{"compound": "AuCuInGaTe4", "space_group": "I-4", "method": "vdW-DF-cx", "computed band gap [eV]": 0.00}
{"compound": "Sc10CuAu", "space_group": "#139", "method": "PBEsol", "B_0 [GPa]": 62}
{"compound": "CdZn2S2Se", "space_group": "I-4m2", "method": "r2SCAN+D3(BJ)", "computed minimum direct band gap [eV]": 1.819}
{"compound": "C49-titanium disilicide", "method": "r2SCAN", "mean density of states in a window of roughly ±0.2 eV centred on E_F [states/eV per atom]": 0.245}
{"compound": "LiMgBN2", "space_group": "#119", "method": "PET-OMAD-S (machine-learned potential)", "V/N [A^3/atom]": 12.7}
{"compound": "Ra2SrCaBr8", "space_group": "#12", "method": "r2SCAN", "mass density [g cm⁻³]": 4.617, "average nearest-neighbor distance [Å]": 3.168, "a-axis lattice constant [Å]": 17.58, "unit cell dimension b [Å]": 5.418, "lattice parameter c [Å]": 9.349, "lattice angle β of the conventional cell [deg]": 100.1}
{"compound": "Sr2PtAl2Ga", "space_group": "#187", "method": "PBEsol", "ΔE_f [eV/atom]": -0.55}
{"compound": "Ti4SnGeAs2Te4", "space_group": "I-42m", "system": "at 1.5 GPa", "method": "rVV10", "remark": "without LO-TO splitting", "highest phonon wavenumber at q = 0 (without LO–TO splitting) [cm^-1]": 252}
{"compound": "AgLi4NBr2", "space_group": "#166", "method": "PBEsol", "V/N [A^3/atom]": 15.8}
{"compound": "CrSbF6", "space_group": "#148", "system": "+3% [1-100]/[0001] shear strain", "method": "r2SCAN", "remark": "doubtful: it relaxed to a cell whose proportions differ from the given one's by over 8%", "magnetization M [μB per atom]": 0.38}
{"compound": "Ag3VTe4", "space_group": "P-43m", "method": "PET-MAD-S 1.6 (machine-learned potential)", "ΔE_f [eV/atom]": -0.19}
{"compound": "LaHfAu2Ga2", "space_group": "#187", "method": "LDA+SOC", "mean density of states in a window of roughly ±0.2 eV centred on E_F [states/eV per atom]": 0.692}
{"compound": "BaCd2AgZn", "space_group": "#107", "method": "AM05", "mean density of states in a window of roughly ±0.2 eV centred on E_F [states/eV per atom]": 0.639}
{"compound": "RbCdGaBr6", "space_group": "#149", "method": "r2SCAN", "minimum optical phonon frequency ω_min at the Γ point (imaginary modes negative) [cm^-1]": 35.49, "direction-averaged optical dielectric constant": 3.096, "static refractive index n(0) averaged over directions": 1.760, "birefringence (n_e − n_o)": -0.170}
{"compound": "AlZr6Sn", "space_group": "#187", "method": "LDA", "remark": "doubtful: it includes the strain energy of another functional's geometry", "ΔE_f [eV/atom]": -0.37}
{"compound": "SrCaPt3Zn", "space_group": "#160", "system": "at a pressure of 5 GPa", "method": "PBEsol", "minimum optical phonon frequency ω_min at the Γ point (imaginary modes negative) [cm^-1]": 78.07}
{"compound": "MgTi2Cu3", "space_group": "P4/mmm", "method": "PBEsol", "B_0 [GPa]": 111}
{"compound": "In4GaBP6", "space_group": "#21", "system": "lattice parameters set to In4GaBAs6 values", "method": "HSE06", "computed band gap [eV]": 0.80}
{"compound": "BiAs3S6", "space_group": "#11", "method": "LDA", "remark": "doubtful: it includes the strain energy of another functional's geometry", "ΔE_f [eV/atom]": -0.26}
{"compound": "Ag2BrI", "space_group": "#101", "method": "LC-ωPBE", "computed minimum direct band gap [eV]": 7.778}
{"compound": "Cu4Zn2Si2Se5S3", "space_group": "#1", "method": "r2SCAN+rVV10+SOC", "remark": "doubtful: it includes the strain energy of another functional's geometry", "energy of mixing ΔE_mix (reference states: Cu2ZnSiS4 and Cu2ZnSiSe4, both in space group Pmn21) [meV/atom]": 1.881}
{"compound": "antifluorite disodium sulfide", "method": "r2SCAN", "mass density [g cm⁻³]": 1.882, "average nearest-neighbor distance [Å]": 2.817, "a-axis lattice constant [Å]": 6.506, "mean bond length between the Na site and its 4 nearest neighbours [Å]": 2.817, "lab value": "density 1.86 g/cm³ (298 K), a = 6.53 Å (fluorite, X-ray diffraction)"}
{"compound": "ScPdPtZn", "space_group": "#216", "method": "r2SCAN", "mass density [g cm⁻³]": 10.84, "average nearest-neighbor distance [Å]": 2.736, "a-axis lattice constant [Å]": 6.319, "mean bond length between the Pd site and its 8 nearest neighbours [Å]": 2.736}
{"compound": "RaAuSeF", "space_group": "P4/nmm", "method": "HSE06", "computed minimum direct band gap [eV]": 1.082, "direction-averaged hole mass m_h (harmonic mean) [m_0]": 0.525}
{"compound": "Cd5PbSSe5", "space_group": "#146", "method": "PBEsol", "B_0 [GPa]": 48}
{"compound": "lithium peroxide (LiO)", "space_group": "#136", "system": "under biaxial strain of -3% in the (001) plane", "method": "PBEsol+D3(BJ)", "remark": "doubtful: it relaxed to a cell whose proportions differ from the given one's by over 8%", "computed minimum direct band gap [eV]": 3.169, "lab value": "unstrained LiO (P63/mmc): optical gap 3.0 eV (powder, 295 K, UV/Vis diffuse reflectance)"}
{"compound": "kiddcreekite (Cu6SnWS8)", "method": "PBEsol", "direction-averaged hole mass m_h (harmonic mean) [m_0]": 0.334, "polycrystalline shear modulus in the Voigt-Reuss-Hill approximation [GPa]": 24.99, "Young's modulus (Voigt–Reuss–Hill average) [GPa]": 66.65, "elastic stiffness coefficient c11 [GPa]": 89.59, "elastic stiffness coefficient c12 [GPa]": 55.12, "elastic stiffness coefficient c44 [GPa]": 32.06}
{"compound": "SnGe2Si5", "space_group": "#160", "method": "r2SCAN", "a-axis lattice constant [Å]": 3.984, "lattice parameter c [Å]": 39.16, "mass density [g cm⁻³]": 3.743, "average nearest-neighbor distance [Å]": 2.396}
{"compound": "In4NPAs2", "space_group": "#111", "method": "PBEsol", "remark": "without LO-TO splitting", "highest phonon wavenumber at q = 0 (without LO–TO splitting) [cm^-1]": 416}
{"compound": "Cs2KRbCa4Sb4", "space_group": "I4mm", "method": "SCAN+rVV10", "V/N [A^3/atom]": 41.4}
{"compound": "BeMg3SeTe3", "space_group": "#156", "method": "HSE06", "remark": "without LO-TO splitting", "highest phonon wavenumber at q = 0 (without LO–TO splitting) [cm^-1]": 462}
{"compound": "AlIn3PAsSb2", "space_group": "Cm", "method": "r2SCAN", "mean In–neighbor distance (4 nearest neighbors) [Å]": 2.720, "mean Al–neighbor distance (4 nearest neighbors) [Å]": 2.553}